Calculated properties

Au5CuSn6 (P-3m1) / PBEsol (remark: doubtful) / density of states within about 0.4 eV of the Fermi level 0.324 states/eV per atom
RuNiSi2(100) (Pmn21), 9.0 Å film / r²SCAN+rVV10 (remark: doubtful: it includes the strain energy of another functional's geometry) / surface energy 2.45 J/m²
β-SbO2 (C2/c), (100) surface, 8.7 Å film / rSCAN (remark: doubtful: it includes the strain energy of another functional's geometry) / surface energy 1.60 J/m²
GaAlN2(11-20) (R3m), 9.4 Å film / HSEsol / electron affinity 3.22 eV
MgTaNbO6(100) (P-421m), 9.5 Å film / PBEsol / surface energy 1.06 J/m²
Bi2Sb2Se3Te3, neutral selenium vacancy (site 2 of 3) in a sheet, 20-atom cell, from the pure elements / PBEsol / formation energy 1.41 eV
Ca2PdCd(010) (Amm2), 8.3 Å film / PBE / surface energy 0.61 J/m²
HfZr2N3 (P-3m1), fluorine atom occupying a nitrogen lattice site (next to 6 Zr), 8.33% F / PBEsol (remark: doubtful: the average over energy may be far from the value at the Fermi level itself, and can even change the other way) / density of states within about 0.4 eV of the Fermi level 0.334 states/eV per atom
antimony sulfobromide (SbSBr) (Pnma) / PBE+D3 / theoretical widest gap near the Fermi level 1.616 eV / theoretical gap between filled and empty levels 1.616 eV; vs lab value: band gap 2.2 eV (single crystal, photoconductivity spectrum)
spinel cadmium chromium sulfide, neutral chromium vacancy, 28-atom cell, from the pure elements / PBE / formation energy 3.87 eV
BaNi2P2 (I4/mmm) / PBE / density of states within about 0.2 eV of the Fermi level 0.732 states/eV per atom
1T-titanium disulfide (P-3m1), neutral titanium self-interstitial, under +1.5% of biaxial strain in the (0001) plane, 27-atom cell, Ti-rich / r²SCAN+rVV10 (remark: doubtful: it includes the strain energy of another functional's geometry) / formation energy -2.79 eV
strontium disilicide (SrSi2) (P4332), (001) slab, 4.9 Å film / revPBE (remark: doubtful: it includes the strain energy of another functional's geometry) / surface energy 0.76 J/m²
In3GaP4 (Amm2), Se substituting for P (next to 2 Ga and 2 In), 6.25% Se / r²SCAN / theoretical widest gap near the Fermi level 0.828 eV / theoretical gap between filled and empty levels 0.000 eV; vs lab value: In0.75Ga0.25P (P63mc): band gap 1.6 eV (nanostructure, 10 K, photoluminescence assigned to band-to-band emission)
VNbO4(100) (Imm2), 6.0 Å film / optB88-vdW / work function 4.34 eV
InGa2Sb2Bi (P3m1), (11-20) surface, 4.5 Å film / PBEsol / mean distance to the nearest neighbour 2.665 Å / distance between the film's outermost nuclei 3.028 Å / shortest distance between two atoms 2.612 Å
NiCu (P4/nmm), (110) surface, 5.3 Å film / PBEsol / theoretical band gap 0.00 eV
Pb2SSe (R-3m), neutral S interstitial, 28-atom cell / HSEsol / theoretical widest gap near the Fermi level 0.574 eV / theoretical gap between filled and empty levels 0.574 eV; vs lab value: undoped PbS0.5Se0.5 (alloy, Fm-3m): band gap 0.33 eV (300 K)
HfCoNiSi2 (C2/m) / WC / volume 13.2 Å³ per atom
B2 RuTi(110) (Pm-3m), 8.6 Å film / PBE / work function 4.57 eV
Ta2NbTe6 (C2/m) / revPBE / theoretical band gap 0.00 eV
Ga2Al3P3As2 (Cm) / PBEsol / bulk modulus 80 GPa
Zr3Ti5N4 (Amm2), neutral nitrogen vacancy (next to 4 Ti and 2 Zr), 24-atom cell, from the pure elements / PBEsol / formation energy 4.42 eV
InGa3Sb4 (P-43m) / PBE (remark: doubtful: the k-mesh, or the interpolation on it, may be too coarse) / elastic Debye temperature 190.5 K
ZrSnS4 (P2/m), sheet, 2 layers / HSE06 / electron affinity 6.17 eV
SiGe3 (R3m), (11-20) surface, 4.0 Å film, hydrogen-capped / PBE / surface energy relative to the bulk and H2 molecules 0.273 J/m²
low cristobalite (silica) / PBEsol / lattice constant a 5.014 Å / density 2.276 g/cm³ / mean distance to the nearest neighbour 1.630 Å / shortest distance between two atoms 1.630 Å; vs lab value: a = 4.96, c = 6.94 Å (α-cristobalite), density 2.3 g/cm³ (cristobalite, listed as specific gravity)
Cs3RbSe6 (Cm) / PBE / volume 39.3 Å³ per atom
pyrite-type iridium oxide, phosphorus atom occupying an oxygen lattice site, 12.5% P / PBEsol (remark: doubtful) / density of states within about 0.4 eV of the Fermi level 0.462 states/eV per atom
Cs2LiInCl4 (P4mm), S substituting for Cl (next to 1 Li), 1 in 16 / PET-OMat-S (machine-learned potential) / substitution energy 3.32 eV
K4NaCl5 (I4/m) / PBEsol / volume 28.5 Å³ per atom
Ge5Si (P21), neutral germanium-on-silicon antisite defect, 24-atom cell, Ge-rich / PET-OMat-S (machine-learned potential) / formation energy 0.02 eV